Simulation summary

K4PtPd (R-3m), (11-20) surface, 5.4 Å film
functional: HSE06@PBE
calculated smallest direct gap: 1.494 eV

TiIrSi2, film, in (010) orientation,, about 9 Å thick, orientation given in the ordered crystal's axes, with germanium in place of the outermost silicon
functional: PBEsol
density of states within about 0.2 eV of the Fermi level: 0.663 states/eV per atom

ZrMoS4 (P-6m2)
functional: r2SCAN
density of states within about 0.4 eV of the Fermi level: 0.157 states/eV per atom

cubic LuH2
functional: PBE
density of states within about 0.2 eV of the Fermi level: 0.196 states/eV per atom
mean Fermi velocity: 7.150 10⁵ m/s

BiSbSeTe2 (R3m), sheet, 1 layer
functional: PBE+D3
remark: doubtful: it includes the strain energy of another functional's geometry
energy of formation: -0.17 eV/atom

Ca2HfRuO6 (I4/m)
functional: PBE
density of states within about 0.4 eV of the Fermi level: 0.284 states/eV per atom
spin polarisation near the Fermi level: -77.32 %
largest spin moment on one atom: 1.246 μB

(1 1 1) Au surface, film thickness 9.3 Å
functional: rSCAN
remark: doubtful: it includes the strain energy of another functional's geometry
surface energy: 0.74 J/m2
expt.: Au (fcc, Fm-3m): mean surface energy 1.4 J/m² (solid surface tension)

WSn2 (P6222)
functional: r2SCAN
energy of formation: 0.56 eV/atom

(1 0 0) GaNO4 surface (I-4), film thickness 6.8 Å
functional: PBE
electron affinity: 4.30 eV

(11-20) AlBN2 surface (P3m1), film thickness 8.6 Å
functional: PBE
surface energy: 0.83 J/m2

Hf2SSe2Te, Nb_Hf (next to 2 S, 2 Se and 2 Te) in a sheet, 25% Nb doping
functional: r2SCAN+rVV10
density of states within about 0.4 eV of the Fermi level: 0.346 states/eV per atom

YSc2N3 (P2/m), neutral F interstitial, 24-atom cell
functional: PBE
largest shift of a host atom: 1.996 Å

(0 0 1) LaLuO3 surface (P21/m), film thickness 13.3 Å
functional: PBE
electron affinity: 1.34 eV

(1 0 0) cristobalite-type AlPO4 surface (I-4), film thickness 5.1 Å
functional: PBE0@PBE
electron affinity: 1.92 eV

MoTe2, As_Te in a sheet, 12.5% As doping
functional: r2SCAN+rVV10
remark: doubtful
ionization energy: 5.09 eV

ordered Ge0.5Si3.5C (Cm)
functional: PBE
energy of formation: 0.18 eV/atom

InSb, Hg_In, 6.25% Hg doping
functional: PBEsol
lattice constant a: 6.516 Å
mean distance from the doped site to its 4 nearest neighbours: 2.779 Å
change in volume per atom: -0.284 %

(0 0 1) Au2AgSn surface (Cmcm), film thickness 7.4 Å
functional: PBEsol
work function: 4.70 eV

Al7GaTe4Se4 (R3m)
functional: PET-OMat-S+D3(BJ) (machine-learned potential)
energy of formation: -0.43 eV/atom

Ti3Si3N8 (P-6), B substituting for Si, 1 in 9
functional: PBE
remark: doubtful: the moment doesn't fit the electron count, so bands are partly filled on this k-mesh
net spin moment of the cell: 0.851 μB
largest spin moment on one atom: 0.143 μB

ordered Ga0.75Al0.25As (P-4m2), Hg_Ga (site 2 of 2), +1% biaxial strain in the (001) plane, 1/12 doping
functional: PBEsol
lattice constant a: 4.066 Å
lattice constant c: 11.28 Å
mean distance from the doped site to its 4 nearest neighbours: 2.591 Å
change in volume per atom: 1.163 %

Zr3NbC4 (R-3m), Na_Zr (site 2 of 2), substitution level 1/12
functional: PBEsol
lattice constant a: 3.264 Å
lattice constant c: 32.05 Å
mean distance from the doped site to its 6 nearest neighbours: 2.421 Å
change in volume per atom: 0.488 %

Be4PdZn (F-43m), In_Zn, substitution level 1/4
functional: TPSS
density of states within about 0.4 eV of the Fermi level: 0.155 states/eV per atom

(0 1 0) InGaAl2Sb4 surface (Cm), film thickness 8.8 Å
functional: PBE+D3
electron affinity: 3.82 eV

Cs6InAs3 (P21/m)
functional: PBE
volume: 42.8 Å³/atom
expt.: volume 39.83 Å³/atom (diffraction)

diamond cubic Si (Fd-3m)
functional: GW (G0W0@PBE)
calculated band gap: 1.10 eV
expt.: band gap 1.12 eV (adamantine, 300 K)

Cd2HgZnS4 (Amm2)
functional: PBEsol
hole mass (harmonic mean over directions): 0.220 m_e
shear modulus (Hill average): 19.64 GPa
Young's modulus (Hill average): 53.47 GPa
highest zone-centre vibration of the computed cell: 307.9 cm⁻¹
energy of mixing from Cd3ZnS4 and Hg3ZnS4 in the Amm2 structure: 1.844 meV/atom
Poisson's ratio (Hill average): 0.361

Sn2SiGeO8 (P1)
functional: r2SCAN+rVV10
calculated band gap: 3.09 eV

(1 1 0) Rb2KScH6 surface (Fm-3m), film thickness 9.7 Å
functional: PBE
surface energy: 0.28 J/m2

Al3InN4 (Cm), (010) surface, 8.0 Å film
functional: r2SCAN
mean distance to the nearest neighbour: 1.874 Å
distance between the film's outermost nuclei: 6.769 Å
shortest distance between two atoms: 1.789 Å

(10-11) LuInO3 surface (R-3), film thickness 9.2 Å
functional: r2SCAN
mean distance to the nearest neighbour: 2.103 Å
distance between the film's outermost nuclei: 8.612 Å
shortest distance between two atoms: 2.030 Å

MgZnO2 (R-3m), (11-20) surface, 9.0 Å film
functional: PBEsol
surface energy: 1.89 J/m2